DFT (PBE) run on U3Pt3Sb4 in I-43d finished: magnetic moment per atom = 0.60 μ_B/atom
r²SCAN+U+V (U and V by linear response) run on Mn2CrCl6 in Pnnm, element: Cr finished: energy gap at the r²SCAN+U+V level = 4.05 eV
r²SCAN+D4 run on HfN2 in P63/mmc finished: magnetic moment per atom = 0.00 μ_B/atom
HSE06 hybrid DFT run on Zr2Te3I4 in Cm finished: calculated band gap Eg = 1.92 eV
r2SCAN meta-GGA run on Rb2MnOsH6 in P-3m1 finished: r²SCAN-calculated μ_0M_s = 0.00 T
r2SCAN meta-GGA run on ErRh3Ir3Ge4 in P-6m2 finished: density ρ = 13.11 g/cc, signed distance to the hull of all other phases (positive above) = 1 meV/atom, density of states at the Fermi energy = 0.43 per eV per atom
r2SCAN meta-GGA run on ZrPd2Zn in I4/mmm, no spin finished: formation enthalpy = -0.69 eV atom⁻¹
r2SCAN meta-GGA run on La2Au2ZnAl in Pmc21, no spin finished: shear modulus G = 19.1 GPa, Young's modulus (Y) = 52.7 GPa
a learned potential, on a structure that the potential relaxed and DFT didn't run on Rh3Al4 in R-3 finished: volume of the MLFF-optimized structure without DFT optimization = 13.37 Å^3/atom, energy of formation ΔEf from a machine-learned interatomic potential at the geometry optimized with that potential rather than DFT = -0.935 eV atom⁻¹, machine-learned force field energy above the hull of competing phases (MLFF-optimised geometry, not optimised by DFT) = 80 meV/atom
r²SCAN+rVV10 run on P2O5 in P321 finished: calculated band gap Eg = 5.35 eV [experiment: P2O5 (amorphous): optical gap = 8.6 eV (UV absorption edge)]
r2SCAN meta-GGA run on CsCl-type NaF finished: volume per atom = 10.9 Å^3/atom [experiment: NaF (Fm-3m): volume = 12.44 Å³/atom (303 K, diffraction)]
r²SCAN+rVV10 run on Ba2Cu3O4Cl2 in I4/mmm finished: signed distance to the hull of all other phases (positive above) = 16 meV/atom
DFT (PBE) run on Sc3NiSi3 in Imm2 finished: magnetic moment per atom = 0.00 μ_B/atom
r2SCAN meta-GGA run on ScOF in I41md finished: formation enthalpy = -3.93 eV atom⁻¹
r2SCAN meta-GGA run on Y2MgSn2 in P4/mbm finished: density ρ = 5.53 g/cc, signed distance to the hull of all other phases (positive above) = 14 meV/atom, E_coh per atom = 4.03 eV atom⁻¹, density of states at the Fermi energy = 0.30 per eV per atom
HSE06 hybrid DFT run on CsBiHg2Br6 in Pc finished: calculated smallest direct gap = 3.01 eV
DFT (PBE) run on PrRh2B2 in Fddd (remark: 4f levels left out) finished: calculated band gap Eg = 0.00 eV
r2SCAN meta-GGA run on Ni2BeGaGe in P3m1 finished: volume per atom = 12.3 Å^3/atom
r²SCAN+U run on BaLaCrO4 in Cmc21 finished: formation enthalpy = -3.09 eV atom⁻¹
DFT (PBE) run on CsGdS2 in P63/mmc finished: density ρ = 4.89 g/cc, signed distance to the hull of all other phases (positive above) = -155 meV/atom, E_coh per atom = 4.48 eV atom⁻¹
an optimally tuned hybrid (PBE-based) run on Rb2TeO3 in C2/m finished: tuned short-range Hartree–Fock exchange fraction = 27.8 %, quadratic spread of the Wannier function used to tune the functional = 2.29 Å²
r²SCAN+rVV10 run on SrSn3Te4 in P4/mmm finished: volume per atom = 33.2 Å^3/atom
HSE06 hybrid DFT run on TeS7Cl2 in Cm finished: calculated band gap Eg = 2.93 eV
r²SCAN+U+rVV10 run on RbNiWCl6 in Pmc21 finished: density ρ = 3.62 g/cc
r2SCAN meta-GGA run on Mg6Ni7Al16 in Fm-3m finished: volume per atom = 14.7 Å^3/atom
r²SCAN+rVV10 run on CsPbScSe3 in Cmcm finished: calculated band gap Eg = 1.86 eV
r2SCAN meta-GGA run on MnRhPt2 in P4/mmm finished: maximum atomic magnetic moment μ_max = 4.00 Bohr magnetons, saturation magnetic polarisation Js = 0.00 T, absolute spin polarisation at the Fermi level = 0.0 %, energy by which FM order is favored over the best competing order = -60 meV per magnetic atom
DFT (PBE) run on Li3Sr3SbP2 in P-62m finished: volume per atom = 24.1 Å^3/atom
r2SCAN meta-GGA run on MnHfO3 in R3c finished: volume per atom = 12.0 Å^3/atom
r²SCANh run on zircon-type TmCrO4 (remark: 4f levels left out) finished: r²SCANh bandgap Eg = 1.26 eV, difference between the direct and fundamental band gaps (r2SCANh) = 0.33 eV
r²SCAN+U run on Cs2NiTcO6 in P-1 (remark: the magnetic order is undecided) finished: magnetic moment per atom = 0.10 μ_B/atom
r2SCAN meta-GGA run on VSbO3 in R-3 finished: maximum atomic magnetic moment μ_max = 1.44 Bohr magnetons, saturation magnetic polarisation Js = 0.00 T